DFT results

## AuZn7Al7SnP8S8 (R3m)
r2SCANh results
atomic volume: 20 Å3/atom

## Zr2CuSb3 (P-4m2), (001) surface
PET-MAD results
adsorption energy of intact H2 from a machine-learned potential, with geometries optimized by the same potential: -0.24 eV

## LiCaMg4Cr4Si5O20(AsO4) (C2)
r2SCAN+U results
net spin moment: 0.0 μB/atom

## La2Mn3RhP4 (P-4m2)
r2SCAN results
E_f: -1.1 eV/atom

## LaMg2PN4 (P3_121)
an estimate of Ce³⁺'s light (r2SCAN+U ΔSCF and a learned potential's force constants) results
predicted Stokes shift ΔS of the Ce³⁺ activator: 0.19 eV
est. emission FWHM per band (Ce³⁺ doublet, 300 K): 184 meV

## TlAg8V7F48 (P2_1/m)
r2SCAN results
atomic volume: 15 Å3/atom

## Ca3BeV12O32 (P1)
HSE06 results
E_f: -2.6 eV/atom

## YZrOs4(21-30) surface (P6_3mc)
r2SCAN results
work function: 3.9 eV

## NaGdGe38Se8S32 (P-1)
r2SCAN results
remark: the magnetic order is undecided
largest local moment: 6.96 Bohr magnetons
Js: 0.05 T
energy change from FM to the most stable non-FM ordering: 0.0 meV per magnetic atom

## KRh2Sb2 (P4/nmm)
r2SCAN+rVV10 results
density: 7.36 g cm⁻³
energy above the convex hull of competing phases: 106 meV per atom
atomization energy per atom: 4.05 eV/atom
total DOS at the Fermi energy: 0.60 per eV per atom

## MgGa2S4 (I-42m)
r2SCAN+rVV10 results
density: 3.21 g cm⁻³
atomization energy per atom: 3.94 eV/atom

## LiBaAl3N4 (Cm)
PBEsol ΔSCF, scaled to measurement results
predicted lowest Ce³⁺ 4f → 5d excitation energy: 2.32 eV

## RbZr2Ti4Si10AsTe (Imm2)
r2SCAN results
net spin moment: 0.0 μB/atom

## Cs2BeSiH6 (P3m1)
r2SCAN results
bulk modulus: 9 GPa

## GdAg24InRh6F48 (P-1)
r2SCAN results
remark: the magnetic order is undecided
largest local moment: 6.83 Bohr magnetons
Js: 0.07 T
energy change from FM to the most stable non-FM ordering: 0.0 meV per magnetic atom

## Ni6Ge3Sb (C2)
r2SCAN results
bulk modulus: 163 GPa

## ThMo4Ge2 (Pnnm)
r2SCAN results
density: 9.95 g cm⁻³
energy above the convex hull of competing phases: 96 meV per atom
atomization energy per atom: 5.43 eV/atom
total DOS at the Fermi energy: 0.63 per eV per atom

## Cr3N4 (P-3m1)
r2SCAN results
bulk modulus: 236 GPa

## Li8Sr8Mg2Ga8Al13SiN31 (P1)
HSE06 results
computed minimum direct band gap: 3.30 eV
computed E_gap with SO coupling: 3.28 eV

## LiNb6Sb4Te10 (I-43m)
r2SCAN results
E_f: -0.4 eV/atom

## Ba2CoNbO6 (I4/mmm)
r2SCAN results
density: 6.50 g cm⁻³
energy above the convex hull of competing phases: 55 meV per atom
atomization energy per atom: 5.91 eV/atom

## Mn2AlC(10-10) surface (P6_3/mmc)
r2SCAN results
work function: 4.4 eV

## Mg7Fe2O9 (C2)
r2SCAN+U results
shear modulus: 110 GPa
Young's modulus E: 271 GPa

## LiY2CuSe4 (R3m)
DD-r2SCANH with spin-orbit coupling results
Eg^dir − Eg (DD-r2SCANH): 0.65 eV